DFT results

- CdGe<sub>6</sub>SSi<sub>2</sub> in R3m: DFT (r2SCAN) computed electronic band gap 0.47 eV
- Al<sub>4</sub>C<sub>2</sub>SSe in I-4: hybrid DFT (HSE06) computed electronic band gap 2.28 eV
- Mg3Nb6O11 in P-3m1: hybrid DFT (HSE06) computed electronic band gap 1.22 eV
- HgBe5I12 in P1: DD-RSH-CAM with spin-orbit coupling computed electronic band gap 4.33 eV
- KBiTi2O6 in P4mm: hybrid DFT (HSE06) computed electronic band gap 3.76 eV [measured: K0.5Bi0.5TiO3 (alloy, P4mm): optical gap = 3.01 eV (ceramic, direct-gap Tauc plot, UV-visible Tauc plot)]
- orthorhombic MgN<sub>2</sub>Si: hybrid DFT (HSE06) computed electronic band gap 5.56 eV [measured: band gap = 5.6 eV (wurtzite-type superstructure, orthorhombic, powder, X-ray absorption and emission spectroscopy)]
- Mg2GeS3 in P-3m1: HSE06+D3 computed electronic band gap 1.70 eV
- ZrCoGe in Pnma: DFT (r2SCAN) computed electronic band gap 0.00 eV
- InPTe<sub>3</sub>Zn<sub>3</sub> in R3m: DD-r2SCANH with spin-orbit coupling computed electronic band gap 1.20 eV
- O<sub>7</sub>Pd<sub>3</sub>Zn in Pnma: hybrid DFT (HSE06) computed electronic band gap 2.66 eV
- OsS2 in Pnnm: hybrid DFT (HSE06) computed electronic band gap 0.84 eV [measured: OsS2 (Pa-3): optical gap = 2.0 eV (300 K, direct)]
- Al<sub>3</sub>Ir<sub>2</sub> in Immm: DFT (r2SCAN) computed electronic band gap 0.00 eV
- Ga<sub>3</sub>Ge<sub>8</sub>K<sub>3</sub>Sn<sub>12</sub> in Pm-3n: hybrid DFT (HSE06) computed electronic band gap 1.33 eV
- SrCa3Sb4 in P-62m: DFT (r2SCAN) computed electronic band gap 0.00 eV
- O<sub>9</sub>Sc<sub>2</sub>Ti<sub>3</sub> in Cc: hybrid DFT (HSE06) computed electronic band gap 4.52 eV
- CF<sub>7</sub>N in R3m: hybrid DFT (HSE06) computed electronic band gap 9.54 eV
- AgAlMg<sub>2</sub>S<sub>4</sub> in I-42m: DD-RSH-CAM with spin-orbit coupling computed electronic band gap 4.45 eV
- BiO<sub>3</sub>Tm in R3c: hybrid DFT (HSE06) (remark: 4f levels left out) computed electronic band gap 4.44 eV
- BaHgSnP2 in Cc: r2SCANh computed electronic band gap 0.94 eV
- KNbO<sub>6</sub>W in F-43m: r2SCANh computed electronic band gap 2.18 eV
- chalcopyrite CdGeAs2 in I-42d: hybrid DFT (HSE06) computed electronic band gap 0.44 eV [measured: band gap = 0.53 eV (chalcopyrite, 298 K)]
- Ca2LaBiTe2 in P-3m1: hybrid DFT (HSE06) computed electronic band gap 0.72 eV
- AlAs<sub>4</sub>CuGeSi in Pc: hybrid DFT (HSE06) computed electronic band gap 1.00 eV
- Cs2InSb2 in Cmcm: hybrid DFT (HSE06) computed electronic band gap 1.06 eV
- F<sub>15</sub>NdZr<sub>3</sub> in R3m: hybrid DFT (HSE06) (remark: 4f levels left out) computed electronic band gap 8.34 eV
- AgMgPo<sub>3</sub>Y in R3m: hybrid DFT (HSE06) computed electronic band gap 1.46 eV
- BaGaTe<sub>5</sub>Tl in I4/mcm: r2SCAN+rVV10 computed electronic band gap 0.00 eV
- LiInSe2 in Fd-3m: hybrid DFT (HSE06) computed electronic band gap 1.63 eV [measured: LiInSe2 (Pna21): band gap = 2.8 eV (295 K, optical absorption)]
- MoO<sub>3</sub> in P2<sub>1</sub>: DFT (r2SCAN) computed electronic band gap 1.94 eV [measured: MoO3 (Pnma): band gap = 2.8 eV (powder, diffuse reflectance)]
- HfMo2O8 in P-3m1: DD-r2SCANH with spin-orbit coupling computed electronic band gap 6.08 eV
- BeGd<sub>6</sub>I<sub>12</sub> in R-3: hybrid DFT (HSE06) computed electronic band gap 0.99 eV
- Ba<sub>2</sub>O<sub>6</sub>PoZr in Fm-3m: DFT (r2SCAN) computed electronic band gap 3.29 eV